Computed values

At the DFT (PBEsol) level, tetragonal LiKSO4 (I-4) shows a ρ of 2.141 g/cm^3, a mean nearest-neighbor separation of 1.726 Å, an a of 5.396 Å, a c lattice constant of 7.571 Å and an average K-site bond length (4 nearest neighbors) of 2.721 Å. In experiments on LiKSO4 (P63), the density is 2.393 g/cm³ (293 K). According to DFT (PBEsol), tetragonal InGaAlAs3 (I4mm) has an atomic volume of 21.3 Å^3/atom. According to DFT (PBEsol), monoclinic Tl4CdHgS4 (P2/m) has a polycrystalline longitudinal sound velocity of 1.964 km s⁻¹, a transverse acoustic velocity v_T in polycrystalline form of 1.013 km s⁻¹ and an elastic Debye temperature θ_D of 113.2 K. At the HSE06+D3 level, orthorhombic BPH5Br (Cmc21) shows a calculated minimum direct band gap of 6.193 eV, a hole effective mass (harmonic mean over directions) of 2.897 mₑ and a median energy of optical excitations of 10.30 eV. According to r2SCAN meta-GGA, orthorhombic AgMnTiS4 (Imma) has a N(E) within ~0.4 eV of E_F of 0.246 states/eV per atom and a maximum atom-resolved spin moment of 3.807 μB. At the r2SCAN meta-GGA level, Ca2FeMoO6 (Fm-3m) shows a magnetization M of 0.40 Bohr magnetons per atom. In the lab, Ca2FeMoO6 (monoclinic double perovskite, P21/c) shows a saturation moment per atom of 0.37 μB (ceramic, SQUID magnetometry). According to r2SCAN meta-GGA, monoclinic Ga2Al3AsSb4 (Cm) has a formation enthalpy of -0.29 eV per atom. At the r2SCAN meta-GGA level, tetragonal Ti3AuIn2 (P4/mmm) (with the lattice vectors of Sc3AuIn2) shows an elastic stiffness constant C44 of 40.25 GPa and a maximum atom-resolved spin moment of 1.149 μB. According to B3LYP, tetragonal carbon diselenide (CSe2) (P42/mnm) (at 1.5 GPa) has a calculated electronic band gap of 2.97 eV. At the r²SCAN+rVV10 level, monoclinic KHCl2 (P21/m) shows a formation enthalpy of -1.44 eV per atom. According to rVV10, monoclinic C6H9N3S2 (P21) (+1.5% (001) biaxial strain) has an atomic volume of 11.9 Å^3/atom. According to DFT (PBEsol), tetragonal BaAgSbO4 (P-42c) has a reflectivity R(λ = 589 nm) of 12.78 %, a refractive index n (λ = 589 nm) of 2.083, a 589 nm extinction coefficient of 0.220, a refractive index n (λ = 193 nm) of 2.022, a 193 nm extinction coefficient of 0.711 and an energy at which optical absorption first reaches 10 per micrometre of 2.593 eV. According to DFT (PBEsol), RbCrSe2 (R-3m) (on the lattice of CsCrSe2) has a magnetization M of 0.75 Bohr magnetons per atom. According to r2SCAN meta-GGA, orthorhombic Mg2Zn3S5 (Imm2) (under uniaxial strain of +1% in the [010] direction, other dimensions fixed) has a hole effective mass (harmonic mean over directions) of 0.569 mₑ, a strain energy of 0.680 meV/atom and a uniaxial stress σ (positive in tension) of 1.171 GPa. At the HSE06 hybrid DFT level, trigonal Cd2ZnSb2 (P3m1) shows a calculated electronic band gap of 0.00 eV. According to r2SCAN meta-GGA, V5Mo3 (P4/mmm) (+2.4% uniaxial strain along [001], other dimensions held) (remark: doubtful) has a strain energy of 8.134 meV/atom. According to MEAM (force field), rhombohedral Pt3Cu4 (R3m) (-1% (0001) biaxial strain) has an atomic volume of 13.4 Å^3/atom. According to DFT (PBEsol), ZrTiFe2Ir2In2 (P-4m2) has a N(E) within ~0.2 eV of E_F of 0.285 states/eV per atom. At the DFT (PBEsol) level, trigonal SrMg2P2O8 (P-3) shows a lowest zone-center optical phonon frequency (negative if imaginary) of 75.17 1/cm, a ⟨ε_∞⟩ of 2.467, a zero-frequency electronic refractive index (directional average) of 1.571 and a birefringence Δn (n_e − n_o) of 0.003. According to optPBE-vdW, monoclinic Ti3Sn2N5 (C2/m) (-3% (010) biaxial strain) has a N(E) within ~0.2 eV of E_F of 0.436 states/eV per atom. According to SevenNet-l3i5 (machine-learned potential), trigonal Ag4In3Sn2Sb (P3m1) has an elastic stiffness constant C44 of 13.56 GPa, a ν_VRH of 0.431, a polycrystalline longitudinal sound velocity of 2.959 km s⁻¹, a transverse acoustic velocity v_T in polycrystalline form of 1.032 km s⁻¹ and an elastic Debye temperature θ_D of 119.5 K. According to vdW-DF, tetragonal Cu5Zn2Ga (I4/mmm) (+2.4% [110] uniaxial strain) has a N(E) within ~0.2 eV of E_F of 0.266 states/eV per atom. According to r2SCAN meta-GGA, Mn3Fe4 (I4/mmm) has a magnetization M of 1.74 Bohr magnetons per atom. According to r2SCAN meta-GGA, hexagonal FeSn8 (P-62m) has a N(E) within ~0.2 eV of E_F of 0.630 states/eV per atom. According to r2SCAN meta-GGA, CoRu3Cu4 (P4mm) has an atomic volume of 12.3 Å^3/atom. At the PET-OMAD-S (machine-learned potential) level, monoclinic InGaAl2BAs5 (Cm) shows a bulk modulus of 70 GPa. According to r2SCAN meta-GGA, trigonal NbTaC2 (P3m1) has a ρ of 8.823 g/cm^3, a mean nearest-neighbor separation of 2.083 Å, an a of 3.422 Å, a c lattice constant of 22.11 Å and an average Ta-site bond length (4 nearest neighbors) of 2.085 Å. At the vdW-DF-cx level, tetragonal ZrNi2Si3 (I4/mmm) shows a N(E) within ~0.4 eV of E_F of 0.382 states/eV per atom. At the TPSS level, cubic Ag3SO4F (P-43m) (-1.2% (001) biaxial strain) shows a calculated electronic band gap of 0.96 eV. At the r2SCAN meta-GGA level, rhombohedral HgCd4SSe4 (R3m) shows a formation enthalpy of -0.65 eV per atom. At the MACE-MPA-0 (machine-learned potential) level, hexagonal Co2Ni2GaSb (P-6m2) (remark: without LO-TO splitting) shows a highest phonon wavenumber at q = 0 (without LO–TO splitting) of 280 1/cm. At the HSE06 hybrid DFT level, Magnéli phase V8O15 (remark: doubtful) shows a calculated electronic band gap of 0.70 eV.